LiBr (space group P63/mmc), -3% biaxial strain in the (10-10) plane by PET-OMAD-S+D3(BJ) (machine-learned potential) -> average volume per atom 18 Å^3/atom; vs expt.: unstrained LiBr (Fm-3m): volume = 20.81 Å³/atom (diffraction)
L11 NiCu (space group R-3m) by DFT (PBE) -> average volume per atom 11 Å^3/atom
iron cobalt nickel boride (FeCoNi2B2) (space group Fmm2) by DFT (PBE) -> longest center-to-vertex distance in the B coordination polyhedron 2.164 Å
antiperovskite InY3C, ε_biax = +1.2% in the (110) plane by PET-OMat-S (machine-learned potential) -> average volume per atom 24 Å^3/atom
tin oxide (SnO) (space group Pmn21), (010) in-plane biaxial strain of +2.4%, no out-of-plane cell relaxation by DFT-LDA (remark: without LO-TO splitting) -> highest Γ-point phonon frequency 480 cm^-1
Ge3Si3N8 (space group Pm), ε_biax = -2% in the (010) plane by PBE+D3 -> computed E_gap 3.6 eV
Na3LuV2O8 (space group P21/c) by PBE+U -> net magnetization 0.0 μB per atom
L10 AgAu (space group P4/mmm), ε_biax = -0.5% in the (100) plane by SevenNet-l3i5 (machine-learned potential) (remark: without LO-TO splitting) -> highest Γ-point phonon frequency 151 cm^-1
tungsten molybdenum oxide (W3MoO12) (space group Pmm2), ε_biax = -0.8% in the (001) plane by HSE06 hybrid DFT -> computed minimum direct band gap 1.487 eV
Pt2Ir2GeSi (space group P3m1) by PET-OMat-S (machine-learned potential) (remark: without LO-TO splitting) -> highest Γ-point phonon frequency 351 cm^-1
rutile (TiO2) by DFT (PBEsol) -> ε(0) 442; vs expt.: static permittivity = 100 (rutile, ceramic)
GeSiN2O (space group P21) by MACE-MPA-0 (machine-learned potential) -> average volume per atom 13 Å^3/atom
LaAuCdCu intermetallic (space group F-43m), at 2 GPa by DFT (PBEsol) -> average volume per atom 21 Å^3/atom
potassium tantalum niobium oxide (K2TaNbO6) (space group Pm), (001) in-plane biaxial strain of -4.5%, no out-of-plane cell relaxation by DFT (PBEsol) -> mean nearest-neighbour distance 2.049 Å, shortest K–X distance (X in the first shell) 2.673 Å, longest center-to-vertex distance in the K coordination polyhedron 2.873 Å
Hf5P5O2 (space group C2/m) by DFT (PBEsol) -> density of states N(E) averaged over approximately EF ± 0.4 eV 0.235 states/eV per atom
BaAuBi intermetallic (space group P63/mmc) by DFT (PBEsol) -> K0 45 GPa